Calculated properties

Within CHGNet 0.3.0 (machine-learned potential), InAl3N4 [Pm] is found to have an average volume per atom of 11.9 Å³ per atom.
Ta2NbWGe2Si6 [I4mm] was studied in DFT-HSE06, where its average volume per atom equals 14.6 Å³ per atom.
ZnTe [F-43m] was studied in PET-OMat-S+D3(BJ) (machine-learned potential), where its average volume per atom equals 28.2 Å³ per atom. Experiment gives it a volume of 28.22 Å³/atom (diffraction).
Within vdW-DF-cx, ScInO2 [P63/mmc] is found to have an average volume per atom of 13.9 Å³ per atom.
MgLaGe2 [P4/mmm] was studied in MACE-MPA-0 (machine-learned potential), where its average volume per atom equals 23.3 Å³ per atom.
Ba2Al4Si3As [P-4m2] was studied in PBEsol+D3, where its average volume per atom equals 21.5 Å³ per atom.
CdHg2ZnTe4 [P-4m2] (-2% biaxial strain in the (110) plane) was studied in GAM, where its average volume per atom equals 36.5 Å³ per atom.
Within DFT-HSE06, HfTaNi4Si4 [Cmmm] (at 5 GPa) is found to have an average volume per atom of 12.7 Å³ per atom.
Li3AsSe4 [P-43m] was studied in DFT-r2SCAN, where its average volume per atom equals 23.8 Å³ per atom.
Within EAM (force field), TaPt2Ni [I-4m2] is found to have an average volume per atom of 14.5 Å³ per atom.
B19 TiAu martensite (-1% biaxial strain in the (100) plane) was studied in PET-OMat-S (machine-learned potential), where its average volume per atom equals 16.9 Å³ per atom. In experiments on unstrained TiAu (Pm-3m), the volume is 17.23 Å³/atom (diffraction).
Within DFT-HSE06, DyCoSi [P4/nmm] is found to have an average volume per atom of 17.2 Å³ per atom. In the lab, DyCoSi (Pnma) shows a volume of 16.86 Å³/atom (diffraction).
Zr2Ni2AlSb [I-42d] was studied in r2SCAN+rVV10, where its average volume per atom equals 18.1 Å³ per atom.
Within DFT-HSE06, MoRh [Cmmm] is found to have an average volume per atom of 14.2 Å³ per atom.
Sc3Cu2Zn [P4/mmm] (-1% uniaxial strain along [110]) was studied in DFT-r2SCAN, where its average volume per atom equals 17.4 Å³ per atom.
AlBN2 [P-4m2] (+2% biaxial strain in the (001) plane) was studied in DFT (LDA), where its average volume per atom equals 8.1 Å³ per atom.
Within DFT-HSE06, LiCaZnF6 [P312] is found to have an average volume per atom of 12.4 Å³ per atom.
HfRuC [P-62m] was studied in PET-OMAD-S (machine-learned potential), where its average volume per atom equals 12.2 Å³ per atom.
Sr3YSi4 [Cm] was studied in PET-OMAD-S (machine-learned potential), where its average volume per atom equals 25.0 Å³ per atom.
Within SevenNet-l3i5 (machine-learned potential), Ti2SiC [P4/mmm] (+1% uniaxial strain along [100]) is found to have an average volume per atom of 13.7 Å³ per atom.
Within AM05, V2MoCr [Fm-3m] is found to have an average volume per atom of 13.0 Å³ per atom.
B2 cobalt monosilicide (+1% uniaxial strain along [001]) was studied in DFT (LDA), where its average volume per atom equals 10.1 Å³ per atom.
Within PET-OMAD-S (machine-learned potential), CdGa3 [P4/mmm] is found to have an average volume per atom of 19.0 Å³ per atom.
palladinite (palladium monoxide) was studied in DFT-PBEsol, where its average volume per atom equals 12.3 Å³ per atom. In the lab, it shows a volume of 12.23 Å³/atom (diffraction).